| Formula | Space group | Method | Volume [Å³/atom] | measured |
|---|---|---|---|---|
| cubic TaNb3C4 | Pm-3m | PET-OMat-S (machine-learned potential) | 11.4 | - |
| trigonal Hf2NbN3 | P-3m1 | GGA-PBE | 11.4 | - |
| LuFeGaO4 | Cm | vdW-DF | 13.0 | - |
| tetragonal SnGe3S8 | I-42m | PET-OMat-S+D3(BJ) (machine-learned potential) | 22.6 | - |
| perovskite KTaO3 | - | PET-MAD-S 1.6 (machine-learned potential) | 12.7 | volume 12.69 Å³/atom (298 K, diffraction) |
| wurtzite GaAs | P6_3mc | PET-MAD-S 1.6 (machine-learned potential) | 22.8 | GaAs (F-43m): volume 22.59 Å³/atom (diffraction) |
| rhombohedral Al3InSb3N | R3m | GGA-PBE | 25.1 | - |
| orthorhombic BAl3Sb2As2 | Amm2 | GGA-PBEsol | 23.2 | - |
| rock-salt ScSb | Fm-3m | GGA-PBE | 25.4 | volume 25.05 Å³/atom (diffraction) |
| Mn3Co | Pm-3m | PET-OMat-S (machine-learned potential) | 11.1 | - |
| monoclinic B3Al2As5 | C2 | GGA-PBE | 17.4 | - |
| ZrInC2 | P2/m | PET-OMAD-S (machine-learned potential) | 13.2 | - |
| monoclinic Si6C3SnGe2 | Cm | MACE-MPA-0 (machine-learned potential) | 16.4 | - |
| B2 MgAu | Pm-3m | PBE+D4 | 17.6 | volume 17.48 Å³/atom (diffraction) |
| Zn2SeTe | P3m1 | PET-OMAD-S (machine-learned potential) | 25.2 | - |
| FeB-type TiB | - | MACE-MPA-0 (machine-learned potential) | 10.5 | volume 10.67 Å³/atom (diffraction) |
| trigonal MgZn2O3 | P3m1 | GGA-PBEsol | 11.8 | - |
| trigonal YBr | P-3m1 | rVV10 | 30.7 | - |
| cubic Zr8C7N | Fm-3m | GGA-PBE | 13.0 | - |
| orthorhombic AuAg9In2 | Cmmm | PET-MAD-S 1.6 (machine-learned potential) | 18.1 | - |
| monoclinic Na2CoAlO4 | C2/m | GGA-PBE | 9.7 | - |
| cubic CsK3 | Fm-3m | r²SCAN | 86.2 | - |
| orthorhombic Ag3LiS2 | Ibam | GGA-PBEsol | 20.7 | - |
| tetragonal WP | I4_1md | GGA-PBEsol | 14.3 | WP (Pnma): volume 14.39 Å³/atom (diffraction) |
| trigonal Hg3Zn3Se3TeS2 | P31m | r2SCAN+D3(BJ) | 25.2 | - |
| monoclinic SiGe2N4 | P2_1/m | GGA-PBE | 12.0 | - |
| monoclinic SnGeSi6 | Cm | GFN1-xTB (tight binding) | 23.2 | - |
| orthorhombic Mn2CoO3 | Immm | rigid-ion Morse (force field) | 10.5 | - |
| triclinic In2Al3 | P-1 | GGA-PBE | 21.5 | - |
| monoclinic Pb3ZrHf2O9 | Cm | GGA-PBEsol | 14.3 | - |
| tetragonal RbK3Se2Br12 | P-4m2 | GGA-PBE | 34.3 | - |
| trigonal Cd6Se5S | P31m | Stillinger-Weber (force field) | 27.2 | - |